Crystal; Symmetry; Method; Result; measured
Cs₃SeF; Pm3̄m; r2SCAN+rVV10; "density 4.58 g/cm³; energy above competing phases 13 meV/atom; cohesive energy 3.13 eV/atom"; -
Rb2SnF6; Fm-3m; PBE0; computed band gap 8.79 eV; -
PtIrNiFe₂; P2/m; r2SCAN; "largest atomic moment 3.33 μB; magnetisation 0.00 T; size of the spin polarisation at Fermi level 0.0 %; lead of parallel spins over the best other order -36 meV per magnetic atom"; -
O3-type sodium ferrite; -; HSE06; formation energy -1.75 eV/atom; formation enthalpy = -1.81 eV/atom (trigonal, 298 K)
SnI₂F₂; R3; HSE06; computed least direct gap 1.42 eV; -
CrFe2B2; P4/mbm; PBE; volume 8.8 Å³/atom; -
Cs3Pb2F11; I4/mmm; PBEsol; magnetic moment 0.00 μB/atom; -
LuThPt2; P-1; r2SCAN; "density 14.57 g/cm³; cohesive energy 6.76 eV/atom; states at Fermi level 0.666 per eV per atom"; -
OsW₂B; Pnma; r2SCAN; magnetic moment 0.00 μB/atom; -
chalcopyrite lithium gallium telluride; -; HSE06; "computed least direct gap 2.57 eV; computed band gap with spin-orbit coupling 2.23 eV; density 4.59 g/cm³; energy above competing phases -36 meV/atom"; band gap = 2.41 eV, band gap = 2.31 eV (chalcopyrite)
Mg₂Eu; P6/mmm; PBE; magnetic moment 0.00 μB/atom; -
α-scandium oxyhydroxide; -; r2SCAN; electronic permittivity by r2SCAN 3.67; -